Computed values

We ran HSE06 on cubic PdPtZr6 in Pm-3 and found that its theoretical Eg is 0.00 eV.
We ran WC on tetragonal AlCo4Mn2Ge in P4/mmm (1:1 superlattice) and found that its theoretical Eg is 0.00 eV.
We ran r²SCAN+rVV10 on Ag2SnAsSe4 in P1 and found that its theoretical Eg is 0.00 eV.
We ran HSE06 on tetragonal ordered Cd0.5Hg0.5S in P4/nmm (2:2 superlattice) and found that its theoretical Eg is 0.00 eV.
We ran r²SCAN on α-cristobalite GeO2 in P41212 and found that its theoretical Eg is 4.07 eV. Experiment gives GeO2 (rutile, P42/mnm) a band gap of 4.68 eV (10 K, optical absorption).
When triclinic SnAg2AsSe2S2 in P1 (1:1 superlattice) is calculated with r²SCAN, the theoretical Eg is 0.00 eV.
We ran PBEsol on rhombohedral ordered In2Se0.5S0.5 in R-3m (2:2 superlattice) and found that its theoretical Eg is 0.00 eV.
When tetragonal LiBSe2 in I-42d is calculated with DSH, the theoretical Eg is 3.25 eV.